Computed values

Li2WO4 (P-1)
functional: PBEsol
V/N: 11 A^3/atom
observed: Li2WO4 (C2/c): volume = 10.36 Å³/atom (diffraction)

LiHCl2 (R-3m)
functional: r2SCAN
V/N: 18 A^3/atom

orthorhombic LuMnB2 (Pnma, no. 62)
functional: r2SCAN
V/N: 12 A^3/atom

trigonal CaCd2Sb2 (P-3m1, no. 164)
functional: r2SCAN+rVV10
V/N: 28 A^3/atom
observed: volume = 28.44 Å³/atom (diffraction)

rhombohedral NaTlMg2F6 (R3, no. 146)
functional: r2SCAN
V/N: 13 A^3/atom

monoclinic Na2Li(NO3)3 (Cc, no. 9)
functional: r2SCAN
V/N: 11 A^3/atom

orthorhombic RbOH (Cmc21, no. 36)
functional: r2SCAN+rVV10
V/N: 15 A^3/atom

orthorhombic ReAlSi (Cmcm, no. 63)
functional: r2SCAN
V/N: 13 A^3/atom

HfNb3GaC3 (P3m1)
functional: r2SCAN
V/N: 13 A^3/atom

cubic K2Cd3Tl (P4332, no. 212)
functional: r2SCAN
V/N: 30 A^3/atom

orthorhombic NiTa2S5 (Cmcm, no. 63)
functional: r2SCAN+rVV10
V/N: 20 A^3/atom

hexagonal Li4Zn3Si (P-6m2, no. 187)
functional: r2SCAN+rVV10
V/N: 16 A^3/atom